DFT results

mBJ gives AlInGa₂Zn₂O₈ (No. 6) an average electron effective mass of 0.35 mₑ. PW91 predicts that ScIn2Al2GaN6 (Cm) has an average electron effective mass of 0.21 mₑ. LDA (VWN) gives Na₇LiO₄ (No. 215) an average electron effective mass of 0.34 mₑ. DFT (PBE) predicts that YNbO₄ (No. 13) has an average electron effective mass of 1.98 mₑ. DFT (PBEsol) predicts that Y₃LuNi₄Sb₄ (No. 215) (remark: doubtful: the gap is so narrow that the bands may be inverted) has an average electron effective mass of 0.74 mₑ. In the lab, SrTiO3 (Pm-3m) shows an electron mass of 1.8 mₑ (roughly, a density-of-states mass, at light doping, below 9 K, from the electronic specific heat, on Nb-doped single crystals). DFT (r2SCAN) gives cubic SrTiO₃ an average electron effective mass of 0.60 mₑ. DFT (PBE) predicts that KBiO₃ (No. 148) has an average electron effective mass of 0.49 mₑ. PBE+D3(BJ) predicts that a 2D slab of Sn₂SeS₃ (No. 164) (2 layers) has an average electron effective mass of 0.37 mₑ. DFT (PBE) predicts that Mg₃Cd₃Se₄S₂ (No. 8) has an average electron effective mass of 0.15 mₑ. DFT (r2SCAN) gives a 2D slab of H₂CrO₂ (No. 36) (2 layers) (remark: not the ground state) an average electron effective mass of 0.62 mₑ. DFT (PBEsol) gives Ba₂CaHfZr₂O₉ (No. 38) an average electron effective mass of 0.55 mₑ. DFT-LDA gives HfSnGe₂O₈ (No. 2) an average electron effective mass of 0.30 mₑ.